CrSi2-type TaGe2; DFT-r2SCAN; atomic volume 16.0 Å^3/atom [lab value: volume 15.79 Å³/atom (diffraction)]
hexagonal Na3Sb [P63/mmc]; DFT-PBEsol; atomic volume 28.8 Å^3/atom [lab value: volume 29.48 Å³/atom (diffraction)]
Al [Ia-3d]; DFT-PBE; atomic volume 23.6 Å^3/atom [lab value: Al (Fm-3m): volume 16.60 Å³/atom (diffraction)]
GaIn3Te2Se2 [F222], at p = 4.5 GPa; DFT-PBEsol; atomic volume 24.2 Å^3/atom